DFT results

Measurements on HgS (F-43m) find a volume of 25.05 Å³/atom (diffraction). Stillinger-Weber (force field) predicts that β-HgS (F-43m) has a V/N of 25.1 Å3/atom.
PBEsol predicts that WMoCSi (P3m1, No. 156) has a V/N of 12.3 Å3/atom.
r²SCAN gives CaRh2Si2 (I4/mmm, No. 139) an average DOS within approximately ±0.2 eV of the Fermi level of 0.288 states/eV per atom.
PBEsol predicts that wurtzite BeSe (P63mc) has a hole effective mass (harmonic mean over directions) of 0.437 m_0, a modulus of rigidity (Hill average) of 53.03 GPa, a Hill Young's modulus EH of 130.4 GPa, an elastic modulus C11 of 156.9 GPa and an elastic modulus C12 of 48.80 GPa.